First-principles data

hybrid DFT (HSE06) run on Pb₂SeTe (P4/nmm) (remark: doubtful: it includes the strain energy of another functional's geometry) finished: heat of formation = -0.5 eV per atom
DFT (r2SCAN) run on GeSi2 (Imma), at 4 GPa finished: atomic volume = 20 A^3/atom
HISS run on Ga3NO3 (R-3m), on the lattice of Al3NO3 finished: calculated smallest direct gap = 5.343 eV
DFT (r2SCAN) run on MgLa₂ (P4/mmm) finished: atomic volume = 34 A^3/atom
r2SCAN+D3(BJ)-ATM run on Hf₂Se₂TeS (Pm) finished: atomic volume = 27 A^3/atom
AM05 run on Zn₄SnSiO₈ (I-4) finished: calculated energy band gap = 1.9 eV
DFT (r2SCAN) run on Cd₃S₂Te (P6₃mc) finished: atomic volume = 28 A^3/atom
PET-OMAD-S+D3(BJ) (machine-learned potential) run on Cs₂GeClBr₅ (I4mm) (remark: without LO-TO splitting) finished: highest-frequency Γ mode without LO–TO splitting = 273 cm⁻¹
PET-MAD-S 1.6+D3(BJ) (machine-learned potential) run on weberite-type La₃TaO₇, -1% uniaxial strain along [010] finished: E(ε) − E(0) = 0.597 meV/atom, longitudinal stress in uniaxial tension (+) or compression (−) = -1.294 GPa
DFT (r2SCAN) run on Al6PAs5 (P-4m2), at 1 GPa finished: wavenumber of the lowest-lying optical phonon at the Brillouin zone centre (negative if imaginary) = 69.32 cm⁻¹, average lattice thermal conductivity at 300 K = 59.23 W/mK, κ_L (⊥ c, 300 K) = 67.25 W/mK, lattice thermal conductivity κ_L along c at 300 K = 43.20 W/mK, isotopically pure lattice thermal conductivity κ_pure at 300 K, averaged over x, y and z = 59.23 W/mK
DFT (PBEsol) run on AgSn2 (Fm-3m), -1.6% biaxial strain in the (111) plane (remark: without LO-TO splitting) finished: highest-frequency Γ mode without LO–TO splitting = 120 cm⁻¹
hybrid DFT (HSE06) run on Al₅As₃Sb₂ (R3m) finished: atomic volume = 25 A^3/atom
hybrid DFT (HSE06) run on Hf₈Rh₂AgAu (I4/mmm) finished: atomic volume = 20 A^3/atom
DFT (r2SCAN) run on LaRh₂AsP (I4mm) finished: N(E) within ~0.2 eV of E_F = 0.748 states/eV per atom, direction-averaged Drude plasma frequency = 3.948 eV, Drude plasma frequency for light polarized in the basal plane = 3.649 eV, intraband plasma frequency ω_p (E ∥ c) = 4.485 eV, bulk resistivity × MFP, directional mean = 13.13 10⁻¹⁶ Ω m², product of resistivity and electron mean free path in the ab plane = 13.77 10⁻¹⁶ Ω m²
SCAN+rVV10 run on V₂MoCr (Immm) finished: calculated energy band gap = 0.0 eV
hybrid DFT (HSE06) run on Y₂Ga₂AlN₅ (R3m) finished: a = 3.364 angstrom, cell parameter along the c axis = 42.09 angstrom, ρ_calc = 5.002 g cm⁻³, average nearest-neighbor distance = 1.988 angstrom
LAK run on AlB2-type ZrB₂ (P6/mmm) finished: N(E) within ~0.4 eV of E_F = 0.106 states/eV per atom
BEEF-vdW run on FeSi-type RuGe, +2% uniaxial strain along [111], other dimensions held (remark: without LO-TO splitting) finished: highest-frequency Γ mode without LO–TO splitting = 282 cm⁻¹
DFT (r2SCAN) run on Sr₂SiO₄ (Fddd) finished: ρ_calc = 4.200 g cm⁻³, average nearest-neighbor distance = 1.882 angstrom, a = 6.404 angstrom, lattice parameter b = 10.19 angstrom, cell parameter along the c axis = 12.96 angstrom, average distance from Si to its 4 nearest neighbors = 1.645 angstrom [observed: Sr2SiO4 (orthorhombic, Pnma): density = 4.5 g/cm³ (298 K)]
r2SCAN+rVV10 run on SnBi₄S₇ (P-3m1), +2.4% uniaxial strain along [11-20] (remark: without LO-TO splitting) finished: highest-frequency Γ mode without LO–TO splitting = 260 cm⁻¹
ωB97X run on CsPbBr₃ (R-3c), +1.5% biaxial strain in the (0001) plane finished: atomic volume = 42 A^3/atom [observed: unstrained CsPbBr3 (Pnma): volume = 39.66 Å³/atom (293 K, diffraction)]
PET-MAD-S 1.6 (machine-learned potential) run on Sn2GeSiO8 (C2/m) finished: B_0 = 236 GPa
rev-vdW-DF2 run on Ca2SnTe3 (P-3m1) (remark: without LO-TO splitting) finished: highest-frequency Γ mode without LO–TO splitting = 220 cm⁻¹
HISS run on ZrTiCSe (P-6m2) finished: calculated energy band gap = 0.0 eV